DFT results

Co₃Ni₂Si₁₀ (space group C2/m, No. 12) / MACE-MPA-0 (machine-learned potential) (remark: without LO-TO splitting) / highest-frequency Γ mode without LO–TO splitting 362 cm-1
Mg4GeSiO8 (space group C2/m) / MACE-MPA-0 (machine-learned potential) (remark: without LO-TO splitting) / highest-frequency Γ mode without LO–TO splitting 679 cm-1
Cu2GaAlO4 (space group P-3m1) / MACE-MPA-0+D3(BJ) (machine-learned potential) (remark: without LO-TO splitting) / highest-frequency Γ mode without LO–TO splitting 748 cm-1
PbHgSTe (space group P4/mmm) / PET-OMAD-S (machine-learned potential) (remark: without LO-TO splitting) / highest-frequency Γ mode without LO–TO splitting 122 cm-1
TiSn₃S₈ (space group R3̄m, No. 166) / PW91 (remark: without LO-TO splitting) / highest-frequency Γ mode without LO–TO splitting 316 cm-1
HgAlInTe₂Se₂ (space group C2, No. 5) / SevenNet-l3i5 (machine-learned potential) (remark: without LO-TO splitting) / highest-frequency Γ mode without LO–TO splitting 328 cm-1
chalcopyrite CuGaSe₂ (space group I4̄2d, No. 122) / r²SCAN+D3(BJ) (remark: without LO-TO splitting) / highest-frequency Γ mode without LO–TO splitting 251 cm-1; vs expt.: highest zone-centre phonon = 273 cm⁻¹ (chalcopyrite, single crystal, E mode, Raman)
CaSnTi2O6 (space group Amm2) / MACE-MPA-0 (machine-learned potential) (remark: without LO-TO splitting) / highest-frequency Γ mode without LO–TO splitting 795 cm-1
La₅ScO₉ (space group R3, No. 146) / MACE-MPA-0 (machine-learned potential) (remark: without LO-TO splitting) / highest-frequency Γ mode without LO–TO splitting 579 cm-1
MgCdIn₄O₈ (space group F4̄3m, No. 216) / MACE-MPA-0 (machine-learned potential) (remark: without LO-TO splitting) / highest-frequency Γ mode without LO–TO splitting 592 cm-1
BaSrAl₈ (space group Cmmm, No. 65), +1.6% [100] uniaxial strain, lateral dimensions fixed / SevenNet-0 (machine-learned potential) (remark: without LO-TO splitting) / highest-frequency Γ mode without LO–TO splitting 287 cm-1
w-BN, at 4 GPa / LDA (remark: without LO-TO splitting) / highest-frequency Γ mode without LO–TO splitting 1140 cm-1; vs expt.: BN (hexagonal, AA' stacking, P63/mmc) at ambient pressure: highest zone-centre phonon = 1367 cm⁻¹ (infrared spectroscopy)
Ba₂SrZr₃O₉ (space group P4/mmm, No. 123) / MACE-MPA-0 (machine-learned potential) (remark: without LO-TO splitting) / highest-frequency Γ mode without LO–TO splitting 775 cm-1
beta-Ge3N4 (space group P63/m) / WC (remark: without LO-TO splitting) / highest-frequency Γ mode without LO–TO splitting 873 cm-1; vs expt.: Ge3N4 (Fd-3m): highest zone-centre phonon = 854 cm⁻¹ (polycrystal, Raman)
PtPd₂Cd (space group C2/m, No. 12) / PBEsol (remark: without LO-TO splitting) / highest-frequency Γ mode without LO–TO splitting 215 cm-1
Sc2InN3 (space group Immm), +4.5% shear strain between [100] and [010] / PBEsol (remark: without LO-TO splitting) / highest-frequency Γ mode without LO–TO splitting 547 cm-1
Mg₂HgSeTe₂ (space group P3m1, No. 156) / PBEsol (remark: without LO-TO splitting) / highest-frequency Γ mode without LO–TO splitting 268 cm-1
vacancy-ordered double perovskite Cs₂SnCl₆, -2% (001) biaxial strain / PBEsol (remark: without LO-TO splitting) / highest-frequency Γ mode without LO–TO splitting 286 cm-1; vs expt.: unstrained Cs2SnCl6 (vacancy-ordered double perovskite, Fm-3m): highest zone-centre phonon = 308 cm⁻¹ (powder, Raman spectroscopy)
AlB2-type ZrB₂ (space group P6/mmm, No. 191) / r2SCAN (remark: without LO-TO splitting) / highest-frequency Γ mode without LO–TO splitting 772 cm-1
In₃GaP₄ (space group Cmmm, No. 65) / PBEsol (remark: without LO-TO splitting) / highest-frequency Γ mode without LO–TO splitting 279 cm-1
2H-WSe₂ (space group P6₃/mmc, No. 194), +3.6% (0001) biaxial strain / GFN1-xTB (tight binding) (remark: without LO-TO splitting) / highest-frequency Γ mode without LO–TO splitting 296 cm-1; vs expt.: unstrained WSe2 (P63/mmc): highest zone-centre phonon = 310 cm⁻¹ (resonant Raman scattering)
Mg₂ZrTiO₆ (space group P4/mmm, No. 123) / PBEsol (remark: without LO-TO splitting) / highest-frequency Γ mode without LO–TO splitting 861 cm-1
Au₃Ag₅ (space group Pm, No. 6) / EAM (force field) (remark: without LO-TO splitting) / highest-frequency Γ mode without LO–TO splitting 162 cm-1
Fe3NiB2 (space group Cmcm) / PET-OMat-S (machine-learned potential) (remark: without LO-TO splitting) / highest-frequency Γ mode without LO–TO splitting 524 cm-1
alpha-WO₃ (space group P4/nmm, No. 129) / PET-MAD-S 1.6 (machine-learned potential) (remark: without LO-TO splitting) / highest-frequency Γ mode without LO–TO splitting 1023 cm-1
InAl2 (space group P-3m1) / PBE (remark: without LO-TO splitting) / highest-frequency Γ mode without LO–TO splitting 244 cm-1
D019 Ti₃Ga / PBE (remark: without LO-TO splitting) / highest-frequency Γ mode without LO–TO splitting 279 cm-1
Ga₂In₃P₅ (space group Imm2, No. 44) / MACE-MPA-0 (machine-learned potential) (remark: without LO-TO splitting) / highest-frequency Γ mode without LO–TO splitting 340 cm-1
SnPtSe₄, free-standing 2D crystal, in-plane ε_xx = ε_yy = +2% / LDA (remark: without LO-TO splitting) / highest-frequency Γ mode without LO–TO splitting 235 cm-1
InGa₄As₂Sb₃ (space group I4̄m2, No. 119) / PBEsol (remark: without LO-TO splitting) / highest-frequency Γ mode without LO–TO splitting 243 cm-1
InAlSb₂ (space group P3m1, No. 156), applied [112̄0]–[0001] shear of +3.6% / PET-OMat-S (machine-learned potential) (remark: without LO-TO splitting) / highest-frequency Γ mode without LO–TO splitting 289 cm-1
scheelite-type ThGeO₄, +0.75% (001) biaxial strain / r2SCAN (remark: without LO-TO splitting) / highest-frequency Γ mode without LO–TO splitting 766 cm-1